First-principles data

When Ag2CdSiS2Se2 (C2, no. 5) (+0.8% [010] uniaxial strain) is calculated with B3LYP, the computed min. direct gap is 2.143 eV.
When HfSn2S4Se2 (P-3m1, no. 164) is calculated with DFT (PBEsol), the computed min. direct gap is 1.186 eV.
We ran r2SCAN meta-GGA on Cs2HfBr5I (I4mm, no. 107) ((110) biaxial strain, ε = -2%) and found that its computed min. direct gap is 3.016 eV.
When MgCdS2 (P3m1) (-1% biaxial strain in the (10-10) plane) is calculated with PBEsol+D3(BJ), the computed min. direct gap is 1.807 eV.
When BaLaNaS3 (Cmcm, no. 63) is calculated with B3LYP, the computed min. direct gap is 3.678 eV.
When Bi2Se2Te (R3m, no. 160) is calculated with GW (G₀W₀@r2SCAN), the computed min. direct gap is 0.727 eV. Experimentally, Bi2Se2Te (alloy, R-3m) has a band gap of 0.25 eV (ARPES at 10-80 K).
We ran r2SCAN meta-GGA on monoclinic Ba2BiTaO6 ((010) biaxial strain, ε = -1.5%) and found that its computed min. direct gap is 2.908 eV. As measured, Ba2BiTaO6 (R-3) has a band gap of 3.2 eV (film, 40 nm, optical absorption).
We ran EV93 on Xe (P63/mmc) and found that its computed min. direct gap is 6.606 eV. When Xe (solid, Fm-3m) is measured, the band gap is 9.3 eV (55 K).
When anatase TiO2 (I41/amd, no. 141) is calculated with revM06, the computed min. direct gap is 6.135 eV and the median energy of optical excitations is 9.967 eV. In experiments on it, the smallest direct gap is 3.5 eV (anatase).
We ran HSE06 hybrid DFT on MgZn3S2Se2 (R3m, no. 160) and found that its computed min. direct gap is 2.637 eV.
We ran r2SCAN0 on Cd2Hg2SSe3 (P3m1, no. 156) and found that its computed min. direct gap is 1.480 eV.
When CaSc2O4 (Pnma, no. 62) (uniaxial [010] strain of +4.5%, laterally clamped) is calculated with r2SCAN meta-GGA, the computed min. direct gap is 3.992 eV.
When Lu3CuSiSe7 (P63, no. 173) (at the lattice parameters of La3CuSiSe7) is calculated with PBE0, the computed min. direct gap is 3.543 eV.
We ran HSE06 hybrid DFT on CsHgCoH6 (P312, no. 149) (pressurized to 3 GPa) and found that its computed min. direct gap is 3.858 eV and its directional harmonic mean hole mass ⟨1/m_h*⟩⁻¹ is 0.579 mₑ.
When S (C2/c, no. 15) is calculated with HLE16, the computed min. direct gap is 2.514 eV.
When C18H14O2S2 (P-1, no. 2) (pressurized to 1 GPa) is calculated with HISS, the computed min. direct gap is 1.750 eV and the directional harmonic mean hole mass ⟨1/m_h*⟩⁻¹ is 1.459 mₑ.
We ran CAM-B3LYP on C28H14Cl2N4 (P-1) (+1.5% biaxial strain in the (001) plane) (remark: doubtful: the k-mesh, or the interpolation on it, may be too coarse) and found that its computed min. direct gap is 1.716 eV.
When h-BN (P63/mmc) (-3.6% uniaxial strain along [1-100], other dimensions held) is calculated with GW (G₀W₀@PBE), the computed min. direct gap is 5.319 eV. As measured, BN (hexagonal (layered), P63/mmc) has a smallest direct gap of 6.42 eV (film, 300 K, photocurrent excitation spectroscopy).
We ran HSE06 hybrid DFT on Li4Sr4As3P (Pm, no. 6) (pressurized to 2 GPa) and found that its computed min. direct gap is 1.676 eV and its directional harmonic mean hole mass ⟨1/m_h*⟩⁻¹ is 0.325 mₑ.
When Rb2InGaAs2O (Cm, no. 8) (pressurized to 2 GPa) is calculated with r2SCAN meta-GGA, the computed min. direct gap is 1.539 eV.
We ran HISS+SOC on C30H20OS (P-1) and found that its computed min. direct gap is 2.165 eV.
When In3AlP2As2 (Cmm2, no. 35) is calculated with HSE06 hybrid DFT, the computed min. direct gap is 1.436 eV.
We ran HSE06 hybrid DFT on keatite (SiO2) (P43212, no. 96) (+1.5% [001] uniaxial strain) and found that its computed min. direct gap is 7.486 eV. When unstrained SiO2 (P42/mnm) is measured, the optical gap is 8.75 eV (single crystal, 290 K, optical absorption threshold).
We ran PBE0 on BaSrCl4 (P4/mmm, no. 123) ((110) biaxial strain, ε_∥ = +2.4%, ε_⊥ = 0) and found that its computed min. direct gap is 7.054 eV.